MgCu2GeTe4 (I-4) by PET-MAD-S 1.6 (machine-learned potential) → volume 28 Å³/atom
PbGe9 (Imm2) by DFT (r2SCAN) → volume 24 Å³/atom
cubic strontium titanate (Pm-3m, #221) by RPBE → volume 13 Å³/atom [lab value: volume = 11.91 Å³/atom (diffraction)]
AgAlAs2P2 (C2, #5), at p = 1.5 GPa by DFT (PBEsol) → volume 20 Å³/atom
full-Heusler AlCo2Fe, uniaxially strained by +0.5% along [001] by EAM (force field) → volume 12 Å³/atom
Cd2MgO6Zn3 (Cm, #8), +1.2% (100) biaxial strain by DFT (PBEsol) → volume 13 Å³/atom
Ge3MoSi3W2 (I4mm, #107), -2% (001) biaxial strain by revTPSS → volume 14 Å³/atom
Cu2SbBr (P3m1), at 0.5 GPa by DFT (LDA) → volume 22 Å³/atom
Ga2Ge2Se5 (P-3m1, #164) by rev-vdW-DF2 → volume 22 Å³/atom
AsNY2 (P3m1, #156) by PET-OMat-S (machine-learned potential) → volume 25 Å³/atom
Ag2Al3Co2 (Cm, #8), uniaxially strained by +2% along [001] by DFT (PBE) → volume 15 Å³/atom
B1 potassium iodide by PET-OMat-S (machine-learned potential) → volume 46 Å³/atom [lab value: volume = 44.09 Å³/atom (diffraction)]
AuCaGe (P-62m, #189) by DFT (r2SCAN) → volume 21 Å³/atom [lab value: AuCaGe (Pnma): volume = 20.76 Å³/atom (diffraction)]
W4S7Se (P3m1), -3% uniaxial strain along [11-20] by GFN1-xTB (tight binding) (remark: doubtful: it relaxed to a cell whose proportions differ from the given one's by over 8%) → volume 17 Å³/atom
Mn5Co3 (I4/mmm) by MEAM (force field) → volume 12 Å³/atom
Cd2Mg3O8Zn3 (P3m1, #156), uniaxially strained by +3% along [1-100] by MACE-MPA-0 (machine-learned potential) → volume 13 Å³/atom
MgGeSi2N4 (I-4), at 8 GPa by DFT (r2SCAN) → volume 11 Å³/atom
AsCuNiO4 (P2_1/c, #14) by PBE+U → volume 14 Å³/atom
B2PSb (R3m, #160) by DFT (PBEsol) → volume 15 Å³/atom
zirconium disulfide (P6_3/mmc, #194) by DFT (LDA) → volume 21 Å³/atom
Cr3MnSi4 (R3), +1.6% biaxial strain in the (0001) plane by MACE-MPA-0 (machine-learned potential) → volume 13 Å³/atom
Ge2O6TiZr (P4/mmm, #123) by DFT (r2SCAN) → volume 13 Å³/atom
GeO6Si2 (C222, #21), at p = 6 GPa by SevenNet-0 (machine-learned potential) → volume 14 Å³/atom
H2NaO9Sb3 (P-1, #2) by DFT (PBEsol) → volume 13 Å³/atom